{"formula": "orthorhombic barium manganese fluoride", "sg": "Cmc2₁, orthorhombic", "observed": "volume 15.93 Å³/atom (245 K, diffraction)", "xc": "r²SCAN+U", "average volume per atom [Å³ per atom]": 16}
{"formula": "trigonal Ac₂O₆Pu", "sg": "P-3m1, trigonal", "xc": "r²SCAN", "E_f [eV atom⁻¹]": -3.3}